Simulation summary

r2SCAN meta-GGA predicts that a sheet of PtSe2 in R-3m (2-layer) has a valence band maximum below the vacuum level of 5.53 eV. r2SCAN meta-GGA gives CrIr2 in Cmcm a calculated energy gap of 0.00 eV. r2SCAN meta-GGA predicts that the (10-10) surface of WNi2 in P6/mmm (10.5 Å film) has a DOS within ~0.2 eV of E_F of 0.877 states/eV per atom. optB88-vdW gives the (010) facet of RbGeF2Cl in P2_1/m (15.0 Å thick film) (remark: doubtful: it includes the strain energy of another functional's geometry) an E_surf of 0.27 J m⁻². r2SCAN meta-GGA predicts that the (11-20) facet of NaICl2 in P6_3/mmc (10.9 Å thick film) has a calculated energy gap of 1.78 eV. EAM (force field) gives MgPt2Ni in I4/mmm (remark: doubtful: it relaxed to a cell whose proportions differ from the given one's by over 8%; without LO-TO splitting) a top zone-centre optical mode of 416 1/cm. PET-MAD-S 1.6 (machine-learned potential) predicts that the (100) facet of Ag3In in I4/mmm (4.2 Å thick film) has an E_surf of 0.87 J m⁻². GLLB-SC predicts that a sheet of BiSBr in P2_1/m (2-layer) has a calculated energy gap of 2.94 eV. When bulk BiSBr (Pnma) is measured, the band gap is 1.95 eV (experimental value quoted from Springer Materials). DFT (PBEsol) predicts that GaAl4NAs4 in Cm has a heat of formation of -0.43 eV atom⁻¹. r2SCAN meta-GGA predicts that the (001) facet of Ni3Bi2Te2 in C2/m (11.5 Å thick film) has an E_surf of 0.36 J m⁻². SCAN+rVV10 gives an Ir-on-Cu substitution in Mg2NiCu in Fm-3m (1 out of 8) a DOS within ~0.4 eV of E_F of 0.447 states/eV per atom. DFT (PBEsol) gives Bi substituting for Se in Mg2Zn2SeTe3 in Pm (1 in 4) an energy of substitution of 2.24 eV. r2SCAN+D3(BJ) predicts that AsO2 in Pnma has a calculated minimum vertical band gap of 4.552 eV. DFT (PBEsol) gives a neutral Br monovacancy in Ca3SbBr3 in Pm-3m (28 atoms per supercell) a net μ_spin per cell of 1 Bohr magnetons and a largest local magnetic moment (spin contribution) of 0.049 Bohr magnetons. HSE06 hybrid DFT gives Na2AgAuPb2Se4 in P-1 an average distance d_avg from Ag to the 2 nearest atoms of 2.463 angstrom. r2SCAN meta-GGA gives Ti substituting for Sc (next to 2 As, 3 Sb and 1 Te) in Sc4Sb2AsTe in P2/m (1 in 16) a DOS within ~0.4 eV of E_F of 0.364 states/eV per atom, a spin polarization near the Fermi level of 8.74 %, a net μ_spin per cell of 1.264 Bohr magnetons and a largest local magnetic moment (spin contribution) of 1.128 Bohr magnetons. r2SCAN meta-GGA gives the (110) facet of NiCuAl2 in Fm-3m (4.1 Å thick film) (remark: doubtful) a DOS within ~0.2 eV of E_F of 0.309 states/eV per atom. HSE06 hybrid DFT gives the (10-11) facet of YCr6Ge6 in P6/mmm (11.6 Å thick film) a calculated energy gap of 0.00 eV. Experimentally, bulk YCr6Ge6 (P6/mmm) has a band gap of 0 eV (a metal, no gap). MACE-MPA-0 (machine-learned potential) predicts that LaCuIn in P-62m has an elastic stiffness constant C44 of 39.95 GPa, a ν_H of 0.288, a longitudinal sound speed in the polycrystalline material of 3.503 km/s, a polycrystalline transverse sound velocity of 1.913 km/s and a Debye temperature from elastic constants of 220.7 K. rVV10 predicts that a Se-on-Cl substitution in Y2H2ClI3 in P3m1 (1 out of 4) (remark: doubtful: the moment doesn't fit the electron count, so bands are partly filled on this k-mesh) has a calculated largest spacing between adjacent energy levels near the Fermi level of 2.675 eV and a calculated ε(lowest unoccupied) − ε(highest occupied) of 0.000 eV. DFT (PBEsol) predicts that a neutral Y interstitial in K2YBiS4 in P2/m (relative to the pure elements, supercell of 32 atoms) has a ΔE_f of -0.29 eV. SCAN predicts that a neutral Te interstitial in Pd2SbTe3 in P-3 (relative to the pure elements, supercell of 36 atoms) (remark: doubtful: it includes the strain energy of another functional's geometry) has a ΔE_f of 1.40 eV. MACE-MPA-0 (machine-learned potential) gives NbIr3 in P6_3/mmc an elastic stiffness constant C44 of 134.7 GPa, a ν_H of 0.294, a longitudinal sound speed in the polycrystalline material of 5.640 km/s, a polycrystalline transverse sound velocity of 3.045 km/s and a Debye temperature from elastic constants of 409.3 K. r2SCAN+SOC gives a Pb-on-Mg substitution (13-fold site) in Mg2Hf2Pt3 in R3m (1 out of 8) a DOS within ~0.4 eV of E_F of 0.369 states/eV per atom. optPBE-vdW predicts that a neutral In-on-La antisite in La2NiIn10 in I4/mmm (26-atom cell, from the pure elements) (remark: doubtful: it includes the strain energy of another functional's geometry) has a ΔE_f of 1.81 eV. r2SCAN meta-GGA predicts that the (110) facet of Mn2Zn5 in C2/c (8.6 Å thick film) (remark: not the ground state) has a workfunction of 4.33 eV. r2SCAN meta-GGA predicts that the (11-20) surface of RbCaCl3 in R3c (7.5 Å film) has a CBM depth below vacuum of 1.72 eV. PET-OMat-S (machine-learned potential) predicts that Li3AgCd2Ge2Se6Te2 in P1 has a bulk elastic modulus of 32 GPa. HSE06 hybrid DFT gives Fe3Co4Ni5 in P2/m a DOS within ~0.4 eV of E_F of 0.313 states/eV per atom, a spin polarization near the Fermi level of -35.94 % and a largest local magnetic moment (spin contribution) of 3.287 Bohr magnetons. DFT-LDA gives the (001) facet of SrReF6 in Fm-3m (13.0 Å thick film) a CBM depth below vacuum of 4.10 eV. PET-OMat-S (machine-learned potential) gives Ta4TiC5 in Immm a volume of 11.1 A^3/atom. DFT (PBEsol) predicts that Ti4Au4AlIn3 in Imm2 has a G_VRH of 50.99 GPa, a Young's modulus (Voigt–Reuss–Hill average) of 135.6 GPa, a maximum zone-centre vibrational frequency of the computational cell of 302.9 1/cm, a ΔH_mix relative to TiAuAl (P63/mmc) and TiAuIn (P63/mmc) of 5.118 meV atom⁻¹, a ν_H of 0.329 and a longitudinal sound speed in the polycrystalline material of 4.336 km/s.